DFT results

Zr2HfC3 [P-3m1], on the lattice of Zr2TiC3; r²SCAN+rVV10; near-Fermi-level density of states (DOS, window half-width ≈ 0.2 eV) 0.126 states/eV per atom
ordered Zn₀.₅Hg₀.₅Te [No. 123]; PW91; near-Fermi-level density of states (DOS, window half-width ≈ 0.2 eV) 0.435 states/eV per atom; ⟨vF⟩ 7.772 10⁵ m/s
Hf2Ti3N5 [I4/mmm], +2.25% uniaxial strain along [100]; PBEsol; near-Fermi-level density of states (DOS, window half-width ≈ 0.2 eV) 0.378 states/eV per atom; elastic strain energy 6.753 meV/atom; uniaxial normal stress (compression negative) 9.315 GPa
ordered Zr₀.₅Ti₀.₅N [No. 166]; PBEsol; near-Fermi-level density of states (DOS, window half-width ≈ 0.2 eV) 0.387 states/eV per atom
AlMn₃ [No. 139], -2% isotropic strain within the (001) plane; optB86b-vdW; near-Fermi-level density of states (DOS, window half-width ≈ 0.2 eV) 1.021 states/eV per atom; ⟨vF⟩ 2.501 10⁵ m/s; spin polarization P close to the Fermi level -42.94 %; highest spin moment of any atom 2.354 μB; elastic strain energy 3.798 meV/atom; direction-averaged in-plane stress σip (positive for tension) -2.547 GPa
Au2CdSnTe4 [I-42m], at 1 GPa; LDA; near-Fermi-level density of states (DOS, window half-width ≈ 0.2 eV) 0.136 states/eV per atom
NiRu [No. 166]; LDA; near-Fermi-level density of states (DOS, window half-width ≈ 0.2 eV) 1.446 states/eV per atom; ⟨vF⟩ 3.187 10⁵ m/s
ScB3N4 [Imm2]; LDA; near-Fermi-level density of states (DOS, window half-width ≈ 0.2 eV) 0.193 states/eV per atom
RbCu4S3 [P4/mmm], +5.4% shear strain between [110] and [001]; PBE+D3; near-Fermi-level density of states (DOS, window half-width ≈ 0.2 eV) 0.476 states/eV per atom; elastic strain energy 3.772 meV/atom; shear stress 1.147 GPa
Bi₃Pt₂ [No. 194]; LDA; near-Fermi-level density of states (DOS, window half-width ≈ 0.2 eV) 0.477 states/eV per atom
As₃I₃Sb₄ [No. 12], (001)-plane biaxial strain: +2%, cell clamped out of plane; LDA; near-Fermi-level density of states (DOS, window half-width ≈ 0.2 eV) 0.447 states/eV per atom; elastic strain energy 7.051 meV/atom; direction-averaged in-plane stress σip (positive for tension) 1.824 GPa
Ge₄NiRu [No. 166], +1% isotropic strain within the (112̄0) plane; PBE; near-Fermi-level density of states (DOS, window half-width ≈ 0.2 eV) 0.477 states/eV per atom; elastic strain energy 1.149 meV/atom; direction-averaged in-plane stress σip (positive for tension) 1.042 GPa
TaMoC2 [R-3m], at 9 GPa; PBE; near-Fermi-level density of states (DOS, window half-width ≈ 0.2 eV) 0.437 states/eV per atom; ⟨vF⟩ 5.874 10⁵ m/s
NbS₃TeW [No. 156], (0001)-plane biaxial strain: +3%, cell clamped out of plane; PBE; near-Fermi-level density of states (DOS, window half-width ≈ 0.2 eV) 0.744 states/eV per atom
beta-BFe [No. 62], +1% isotropic strain within the (001) plane; PBE; near-Fermi-level density of states (DOS, window half-width ≈ 0.2 eV) 0.797 states/eV per atom; spin polarization P close to the Fermi level -70.45 %; highest spin moment of any atom 1.253 μB; elastic strain energy 2.351 meV/atom; direction-averaged in-plane stress σip (positive for tension) 4.924 GPa; vs measured: unstrained BFe (Pnma): ordered moment 1.1 μB (for Fe, 4 K, magnetisation)
CoGe₂NiSi₂ [No. 166]; PW91; near-Fermi-level density of states (DOS, window half-width ≈ 0.2 eV) 0.253 states/eV per atom
InO₆Ti₃ [No. 146]; PBEsol; near-Fermi-level density of states (DOS, window half-width ≈ 0.2 eV) 0.551 states/eV per atom; spin polarization P close to the Fermi level 41.31 %; highest spin moment of any atom 0.798 μB
ReS₄W [No. 187], lattice fixed to that of WReSe₄; PBE; near-Fermi-level density of states (DOS, window half-width ≈ 0.2 eV) 0.438 states/eV per atom
BiRuO3 [R3c], +2% biaxial strain in the (0001) plane; PBEsol; near-Fermi-level density of states (DOS, window half-width ≈ 0.2 eV) 0.631 states/eV per atom; elastic strain energy 10.47 meV/atom; direction-averaged in-plane stress σip (positive for tension) 7.260 GPa
MoReSe₄ [No. 8], -3.6% [100] uniaxial strain, lateral dimensions fixed; SCAN; near-Fermi-level density of states (DOS, window half-width ≈ 0.2 eV) 0.397 states/eV per atom
NbO₆Sr₂Ti [No. 123], +2.4% [110] uniaxial strain, lateral dimensions fixed; optB88-vdW; near-Fermi-level density of states (DOS, window half-width ≈ 0.2 eV) 0.205 states/eV per atom
ZnGa2GeO6 [P-6m2]; LDA; near-Fermi-level density of states (DOS, window half-width ≈ 0.2 eV) 0.067 states/eV per atom
AgAu₂ [No. 194]; PBE; near-Fermi-level density of states (DOS, window half-width ≈ 0.2 eV) 0.251 states/eV per atom
AgF [No. 225], lattice fixed to that of NaF; PW91 (remark: doubtful); near-Fermi-level density of states (DOS, window half-width ≈ 0.2 eV) 0.225 states/eV per atom